{"formula": "Sr₂ZnSb₂", "sg": "Cmc2₁, No. 36", "xc": "DFT (r2SCAN)", "refractive indices for light polarised (along a)": 3.258, "refractive indices for light polarised (along b)": 3.147, "refractive indices for light polarised (along c)": 3.200}
{"formula": "wurtzite LiI", "expt.": "LiI (Fm-3m): refractive index 1.96 (298 K, Eu-activated), refractive index 1.955 (at 589.3 nm)", "xc": "r2SCAN and r2SCAN+rVV10", "refractive indices for light polarised (across c)": 1.749, "refractive indices for light polarised (along c)": 1.757}
{"formula": "GeSbF₅", "sg": "P1, No. 1", "xc": "DFT (r2SCAN)", "refractive indices for light polarised (at θ = 22° from z and φ = 177° from x)": 1.616, "refractive indices for light polarised (at θ = 72° from z and φ = −40° from x)": 1.702, "refractive indices for light polarised (at θ = 77° from z and φ = 54° from x)": 1.710}
{"formula": "BaB4S7", "sg": "Pmn21", "xc": "DFT (r2SCAN)", "refractive indices for light polarised (along a)": 2.427, "refractive indices for light polarised (along b)": 2.423, "refractive indices for light polarised (along c)": 2.458}
{"formula": "GaAlN₂", "sg": "P3m1, No. 156", "xc": "DFT (r2SCAN)", "refractive indices for light polarised (across c)": 2.171, "refractive indices for light polarised (along c)": 2.202}
{"formula": "Sr2MgSnO5", "sg": "Cmc21", "xc": "DFT (r2SCAN)", "refractive indices for light polarised (along a)": 1.947, "refractive indices for light polarised (along b)": 1.919, "refractive indices for light polarised (along c)": 1.844}
{"formula": "(H3O)In(HPO3)2", "sg": "P63mc", "xc": "r2SCAN and r2SCAN+rVV10", "refractive indices for light polarised (across c)": 1.639, "refractive indices for light polarised (along c)": 1.540}
{"formula": "AsOF", "sg": "Cc, No. 9", "xc": "r2SCAN and r2SCAN+rVV10", "refractive indices for light polarised (along b)": 1.657, "refractive indices for light polarised (along a)": 1.662, "refractive indices for light polarised (along z)": 1.840}
{"formula": "BaSrHf2O6", "sg": "I-42m", "xc": "DFT (r2SCAN)", "refractive indices for light polarised (across c)": 2.047, "refractive indices for light polarised (along c)": 2.065}
{"formula": "Zn2SeS", "sg": "R3m", "xc": "DFT (r2SCAN)", "refractive indices for light polarised (across c)": 2.433, "refractive indices for light polarised (along c)": 2.428}
{"formula": "α-CdIn₂Se₄", "xc": "r2SCAN and r2SCAN+rVV10", "refractive indices for light polarised (across c)": 2.595, "refractive indices for light polarised (along c)": 2.569}
{"formula": "Pb₃TiO₆", "sg": "Cmc2₁, No. 36", "xc": "DFT (r2SCAN)", "refractive indices for light polarised (along a)": 2.411, "refractive indices for light polarised (along b)": 2.409, "refractive indices for light polarised (along c)": 2.402}
{"formula": "Rb3SmP2S8", "sg": "P21", "xc": "DFT (r2SCAN)", "refractive indices for light polarised (at θ = 43° from z and φ = 180° from x)": 1.911, "refractive indices for light polarised (along b)": 2.035, "refractive indices for light polarised (at θ = 47° from z and φ = 0° from x)": 2.047}
{"formula": "BaAgPS₄", "sg": "I-4, No. 82", "xc": "r2SCAN and r2SCAN+rVV10", "refractive indices for light polarised (across c)": 2.213, "refractive indices for light polarised (along c)": 2.000}
{"formula": "AgMg₂AlTe₄", "sg": "I-42m, No. 121", "xc": "DFT (r2SCAN)", "refractive indices for light polarised (across c)": 2.477, "refractive indices for light polarised (along c)": 2.429}
{"formula": "ZnTiAs₂O₆", "sg": "Cm, No. 8", "xc": "DFT (r2SCAN)", "refractive indices for light polarised (at θ = 10° from z and φ = 180° from x)": 1.931, "refractive indices for light polarised (at θ = 80° from z and φ = 0° from x)": 2.094, "refractive indices for light polarised (along b)": 2.149}
{"formula": "Sn₂SeS₃", "sg": "Cm, No. 8", "xc": "DFT (r2SCAN)", "refractive indices for light polarised (at θ = 62° from z and φ = 0° from x)": 2.380, "refractive indices for light polarised (along c)": 2.837, "refractive indices for light polarised (along b)": 2.846}
{"formula": "Hf₂ZrPt₄Sb₄", "sg": "I-42m, No. 121", "xc": "DFT (r2SCAN)", "refractive indices for light polarised (across c)": 3.973, "refractive indices for light polarised (along c)": 3.904}
{"formula": "Sr₂Cu₂SeSF₂", "sg": "P4mm, No. 99", "xc": "DFT (r2SCAN)", "refractive indices for light polarised (across c)": 2.374, "refractive indices for light polarised (along c)": 2.012}
{"formula": "AgZn₂AlSe₄", "sg": "I-42m, No. 121", "xc": "DFT (r2SCAN)", "refractive indices for light polarised (across c)": 2.525, "refractive indices for light polarised (along c)": 2.504}
{"formula": "Ag₃WO₃F₃", "sg": "R3, No. 146", "xc": "DFT (r2SCAN)", "refractive indices for light polarised (across c)": 2.064, "refractive indices for light polarised (along c)": 1.870}
{"formula": "C₈H₁₀K₄O₁₃", "sg": "C2, No. 5", "xc": "DFT (r2SCAN)", "refractive indices for light polarised (at θ = 21° from z and φ = 0° from x)": 1.508, "refractive indices for light polarised (at θ = 69° from z and φ = 180° from x)": 1.548, "refractive indices for light polarised (along b)": 1.551}
{"formula": "Y3CuSiSe7", "sg": "P63", "xc": "DFT (r2SCAN)", "refractive indices for light polarised (across c)": 2.845, "refractive indices for light polarised (along c)": 2.781}
{"formula": "PbB2O3F2", "sg": "P31m", "xc": "DFT (r2SCAN)", "refractive indices for light polarised (across c)": 1.798, "refractive indices for light polarised (along c)": 1.805}
{"formula": "YBiCu₂O₂S₂", "sg": "P4mm, No. 99", "xc": "DFT (r2SCAN)", "refractive indices for light polarised (across c)": 2.950, "refractive indices for light polarised (along c)": 2.793}
{"formula": "PtP₂S₆", "sg": "C2, No. 5", "xc": "r2SCAN and r2SCAN+rVV10", "refractive indices for light polarised (at θ = 1° from z and φ = 0° from x)": 2.285, "refractive indices for light polarised (at θ = 89° from z and φ = 180° from x)": 3.158, "refractive indices for light polarised (along b)": 3.173}
{"formula": "Ca2TaN3", "sg": "Cmc21", "xc": "DFT (r2SCAN)", "refractive indices for light polarised (along a)": 2.230, "refractive indices for light polarised (along b)": 2.215, "refractive indices for light polarised (along c)": 2.273}
{"formula": "SrCaMgP₂", "sg": "Cmc2₁, No. 36", "xc": "DFT (r2SCAN)", "refractive indices for light polarised (along a)": 2.671, "refractive indices for light polarised (along b)": 2.650, "refractive indices for light polarised (along c)": 2.665}
{"formula": "Ca4LuO(BO3)3", "sg": "Cm", "xc": "DFT (r2SCAN)", "refractive indices for light polarised (at θ = 27° from z and φ = 180° from x)": 1.720, "refractive indices for light polarised (along b)": 1.752, "refractive indices for light polarised (at θ = 63° from z and φ = 0° from x)": 1.758}
{"formula": "Ba₂In₂O₅", "sg": "Pmm2, No. 25", "xc": "DFT (r2SCAN)", "refractive indices for light polarised (along a)": 2.116, "refractive indices for light polarised (along b)": 2.150, "refractive indices for light polarised (along c)": 2.020}
{"formula": "Ca₄TbO(BO₃)₃", "sg": "Cm, No. 8", "xc": "DFT (r2SCAN)", "refractive indices for light polarised (at θ = 27° from z and φ = 180° from x)": 1.719, "refractive indices for light polarised (along b)": 1.748, "refractive indices for light polarised (at θ = 63° from z and φ = 0° from x)": 1.756}
{"formula": "SrCaZn₂F₈", "sg": "I-4, No. 82", "xc": "DFT (r2SCAN)", "refractive indices for light polarised (across c)": 1.501, "refractive indices for light polarised (along c)": 1.494}